When A15 Ta3Sb is calculated with r²SCAN, the mean atomic volume is 18.3 Å^3/atom. As measured, it has a volume of 18.24 Å³/atom (diffraction). When Ba1 O4 Sr3 (space group Pm-3m, No. 221) is calculated with HSE, the calculated band gap is 3.91 eV. We ran r²SCAN on C2 Nb1 Ti1 (space group R-3m, No. 166) and found that its minimum over directions of the phonon-limited resistivity ρ at 300 K (r2SCAN, with SOC correction if any) is 18.05 uOhm cm. When the Hf1 In2 O5(0 1 1) surface (space group Pnma, No. 62) is calculated with r²SCAN, the surface energy σ is 1.02 J m-2. When B2 Mg1 O6 Sn1 (space group R-3, No. 148) is calculated with r²SCAN, the lattice thermal conductivity along the a axis at 300 K from the Boltzmann transport equation with r2SCAN is 17.69 W/m·K, the component of the lattice thermal conductivity tensor along b at 300 K (DFT-r2SCAN, BTE) is 17.69 W/m·K, the c-axis lattice thermal conductivity at 300 K from the Boltzmann transport equation with r2SCAN is 12.18 W/m·K, the phonon MFP at 50% of cumulative κ_L at 300 K from the Boltzmann transport equation with r2SCAN is 58.7 nm, the average LTC at 300 K excluding isotope scattering, from r2SCAN Boltzmann transport calculations is 16.60 W/m·K and the r2SCAN BTE 4ph share of heat-carrying phonon scattering at T = 300 K is 3.0 %. When Ca5 Ni2 Sb1 (space group I4/mcm, No. 140) is calculated with r²SCAN, the mean atomic volume is 27.0 Å^3/atom. We ran r²SCAN on Hf1 Sc1 (space group Pmma, No. 51) and found that its intrinsic resistivity at 300 K is 71.6 uOhm cm. We ran r²SCAN on Lu2AuHg (space group Fm-3m) and found that its crystal density is 13.71 g/cc, its energy relative to the most stable decomposition products is 17 meV atom⁻¹, its energy of cohesion is 3.82 eV/atom and its density of states at the Fermi energy is 0.47 per eV per atom. We ran Boltzmann equation in r2SCAN+rVV10, with Hg's mass set to 112.4 on MgHg2Te3 (space group Cc) (temperature: 300, mass of: Hg, mass: 112.4) and found that its relative weight of four-phonon processes in the scattering of heat-conducting phonons at 300 K after changing the mass of one atomic species (r2SCAN Boltzmann transport) is 34.5 %, its mean free path Λ_50 at which the normalized cumulative κ_lat reaches 0.5 (r²SCAN BTE, one element's mass modified, T = 300 K) is 16.2 nm, its κ_L along a at 300 K (BTE, r2SCAN, one element's mass modified) is 0.62 W/m·K, its phonon thermal conductivity along the b axis at T = 300 K from r²SCAN Boltzmann transport calculations with the mass of one atomic species modified is 0.61 W/m·K and its κ_L along c at 300 K (r2SCAN BTE, mass of one atomic species changed) is 0.67 W/m·K. We ran r²SCAN on K2 O9 Si3 Ti1 (space group R3, No. 146) and found that its B_0 is 50 GPa. We ran r2SCAN+rVV10 on the As2 Ge1 K2(1 0 0) surface (space group Ibam, No. 72) and found that its surface energy σ is 0.37 J m-2. We ran r²SCAN on Ca2 Hg1 Tl1 (space group Amm2, No. 38) and found that its mean atomic volume is 28.8 Å^3/atom. When Nb3 Si1 Te6 (space group Pnma, No. 62) is calculated with r2SCAN+rVV10, the crystal density is 6.81 g/cc, the energy relative to the most stable decomposition products is -2 meV atom⁻¹, the energy of cohesion is 4.58 eV/atom and the density of states at the Fermi energy is 0.35 per eV per atom. When it is measured, the density is 6.991 g/cm³ (orthorhombic, single crystal, calculated from X-ray cell). When orthorhombic Ti3Sn is calculated with r²SCAN, the crystal density is 6.03 g/cc, the energy relative to the most stable decomposition products is 5 meV atom⁻¹, the energy of cohesion is 4.67 eV/atom and the density of states at the Fermi energy is 0.71 per eV per atom. Experiment gives Ti3Sn (P63/mmc) a density of 6 g/cm³. When the (010) surface of GeSe (space group Cmcm) is calculated with r2SCAN+rVV10, the surface energy σ is 0.15 J m-2. We ran r²SCAN on Ba4 O1 Zn1 (space group Cmcm, No. 63) and found that its crystal density is 3.89 g/cc, its energy relative to the most stable decomposition products is 53 meV atom⁻¹, its energy of cohesion is 3.03 eV/atom and its density of states at the Fermi energy is 0.57 per eV per atom. We ran HSE on Cr1 Fe1 O6 Y2 (space group P2_1/c, No. 14) and found that its calculated band gap is 3.05 eV. We ran r²SCAN on Sr2IrZnGe6 (space group P4mm) and found that its ΔH_f is -0.44 eV/atom. We ran r²SCAN on Bi2 Sc6 Tc1 (space group P-62m, No. 189) and found that its net spin moment is 0.00 μB/atom. When Cd1 Mg1 Te4 Zn2 (space group I-4, No. 82) (temperature: 300) is calculated with derived from AMSET without the carriers' screening of phonons (r2SCAN's bands fitted to HSE06's, with spin-orbit coupling), and from the phonons' Boltzmann equation (r2SCAN+rVV10), the figure of merit zT at 900 K and optimal hole doping, with κ_l scaled from its 300 K value is 0.583. We ran r²SCAN on the Al1 Ba2 Te5 Y1(0 1 0) surface (space group Cmc2_1, No. 36) and found that its ionisation energy is 5.05 eV. When Cd4 Mg1 O5 (space group I-4, No. 82) is calculated with r2SCAN+rVV10, the elastic shear modulus is 19 GPa and the E is 55 GPa. When the Hf5 Sc1 Si4(1 3 0) surface (space group P4/m, No. 83) is calculated with r²SCAN, the surface energy σ is 2.15 J m-2. When Hf5 N6 Sc1 (space group C2/m, No. 12) is calculated with r²SCAN, the intrinsic resistivity at 300 K is 15.9 uOhm cm. When GeO2 (space group I-42d) is calculated with DD-r2SCANH with spin-orbit coupling, the energy by which the lowest direct gap exceeds the band gap with the DD-r2SCANH functional is 0.25 eV. When Li1 Se4 Sn3 (space group I4/mmm, No. 139) is calculated with r2SCAN+rVV10, from the Fermi surface, the direction-averaged plasma frequency is 3.46 eV. We ran r²SCAN on In2Ti5N3 (space group R-3m) and found that its B_0 is 166 GPa. When Mo1 Nb3 S6 Se2 (space group Imm2, No. 44) is calculated with rev-vdW-DF2, the ΔH_f is -1.01 eV/atom. We ran the Boltzmann equation for a metal (on r2SCAN's electron-phonon coupling, with PBEsol's spin-orbit correction) on C5 Nb4 Ta1 (space group Immm, No. 71) and found that its electron λ_mfp (300 K, r2SCAN, any SOC correction applied) is 3.2 nm, its intrinsic (phonon-limited) resistivity ρ_e-ph at T = 300 K (r²SCAN plus SOC correction, if any) is 24.38 uOhm cm, its r2SCAN resistivity of a square wire of width 8 nm at 300 K, including any spin-orbit correction is 28.0 uOhm cm, its r2SCAN Drude scattering time τ of electrons at 300 K, including any SOC correction is 3.7 fs, its electrical resistivity anisotropy ratio (max/min) is 1.07 and its ρ_el-ph (T = 300 K, lowest-resistivity direction) is 23.45 uOhm cm. We ran r²SCAN on Br1 Pr1 Rh1 (space group P-3m1, No. 164) and found that its ΔH_f is -1.38 eV/atom. We ran HSEsol on Cu1 In5 S8 (space group F-43m, No. 216) and found that its ΔH_f is -0.69 eV/atom. We ran r2SCAN+rVV10 on Ir2 La3 Zn3 (space group Cmcm, No. 63) and found that its ΔH_f is -0.56 eV/atom.